Ba2SrSO6 in Fm-3m / DFT-PBEsol (remark: without LO-TO splitting) / top optical phonon: 742 cm-1
CoNi4Si10 in Immm, under biaxial strain of -3% in the (100) plane / DFT (r2SCAN) / density of states within about 0.4 eV of the Fermi level: 0.171 states/eV per atom / energy relative to the unstrained cell: 24.04 meV/atom / mean in-plane stress, positive in tension: -10.79 GPa
silver aluminium sulfide in P3m1, +2% [1-100] uniaxial strain / DFT-PBE / mean electron mass: 0.38 m_e
GeSn2N4 in P2_1/m, +5.4% shear deformation between [100] and [010] / r2SCANh / calculated band gap: 1.7 eV
ReSSe, two-dimensional structure / PBEsol+SOC / density of states within about 0.2 eV of the Fermi level: 0.597 states/eV per atom
ordered W0.5Mo0.5Te2 in Pmma, +1% [001] uniaxial strain, lateral dimensions fixed / PBE0@PBE / calculated band gap: 1.8 eV
Mg4Al6O12S in I-43m / DFT (r2SCAN) / calculated smallest direct gap: 4.641 eV
LiV2O4 in Fd-3m, -4.5% [001] uniaxial strain, lateral dimensions fixed / DFT (LDA) / net moment: 0.3 μB/atom
tantalum in Im-3m / DFT-PBE / bulk modulus: 196 GPa; vs experiment: bulk modulus = 200 GPa
SbVSe4 in P-6m2 / rSCAN / density of states within about 0.2 eV of the Fermi level: 0.312 states/eV per atom / spin polarisation near the Fermi level: 22.15 % / largest spin moment on one atom: 1.176 μB
HfZrTi2O8 in C222, +2% biaxial strain in the (100) plane, other dimensions held / DFT (r2SCAN) / energy relative to the unstrained cell: 11.96 meV/atom / mean in-plane stress, positive in tension: 7.612 GPa
ReMoO6 in P4/mmm / DFT-PBE / volume: 14 Å³/atom
Cs2CoF4 in I4/mmm / PBE+U / lattice constant a: 4.331 Å / lattice constant c: 14.81 Å
In2GaAlS6 in R3, at p = 4 GPa / DFT-PBE / change in volume: -4.684 %
AgSrAs in P4_2/mmc / PET-OMAD-S (machine-learned potential) / lowest optical phonon at the zone centre (negative if imaginary): -84.82 cm⁻¹
sulfur in P3_221 / GW (G0W0 from PBE) / calculated smallest direct gap: 3.350 eV